Compound & Symmetry & Case & Method & Result & measured \\
\hline
PbCl2 & Fm-3m & -3% uniaxial strain along [110] & MACE-MPA-0 (machine-learned potential) & cell volume per atom 29 Å³ per atom & unstrained PbCl2 (Pnma): volume 25.91 Å³/atom (diffraction) \\
ZnCl₂ & - & two-dimensional crystal & HSE06@PBE & ionization potential (IP) 8.9 eV & - \\
V₂O₅ & Pmm2 & - & revTPSS & calculated E_gap 0.0 eV & V2O5 (Pmmn): band gap 2.23 eV \\
BiInGa₂O₆ & P3̄m1 & - & DFT-PBEsol & electron band mass 0.24 mₑ & - \\